Computed values

C8Si5Ti3 in P-4, no. 81 by r2SCAN meta-GGA -> computed Eg (direct) 1.319 eV
Cl5Cs3Rb2 in P4/mmm, no. 123 by DFT-LDA -> computed Eg (direct) 4.496 eV
Ta3SeI7 in P63mc, at 8 GPa by PBE0@PBE -> computed Eg (direct) 1.893 eV
Y2InN3 in P-3m1, at 10 GPa by GGA-PBEsol -> computed Eg (direct) 1.871 eV
Mg2HfZrO6 in P4/mmm by GGA-PBEsol -> computed Eg (direct) 1.093 eV
MgO3Zn2 in Cm, no. 8, (100) in-plane biaxial strain of -1.2% by TPSS -> computed Eg (direct) 1.613 eV [measured: MgO3Zn2 (alloy, P63mc): band gap 3.99 eV (film, optical transmission)]
ClFNa6O8Se2 in Fm-3m, no. 225 by HSE06 hybrid DFT -> computed Eg (direct) 5.838 eV
Ag2BaSe4Ti in I222, no. 23, (010) in-plane biaxial strain of -3% by HSE06 hybrid DFT -> computed Eg (direct) 0.789 eV
GeLaO8SiTa in I-4m2, no. 119 by DFT-LDA -> computed Eg (direct) 3.228 eV
AlGa3In2N6 in Cm, no. 8, (001) in-plane biaxial strain of +3% by GGA-PBEsol -> computed Eg (direct) 0.951 eV
carbon dioxide-V by r²SCANh -> computed Eg (direct) 9.929 eV
table salt (NaCl) by GW (G₀W₀@PBE) -> computed Eg (direct) 8.063 eV [measured: band gap 8.72 eV (from Wannier series limit, n=1 and 2 lines, optical exciton series)]
Ge2Si3 in R3m by GGA-PBEsol -> computed Eg (direct) 0.723 eV
stishovite (silicon dioxide) in P4_2/mnm, no. 136 by GW (G₀W₀@PBE) -> computed Eg (direct) 7.929 eV [measured: optical gap 8.75 eV (single crystal, 290 K, optical absorption threshold)]
AlAs2Ga in R3m, no. 160 by PBE+D3(BJ) -> computed Eg (direct) 0.952 eV
Cl4MgZn in P2/m, no. 10 by GLLB-SC -> computed Eg (direct) 6.839 eV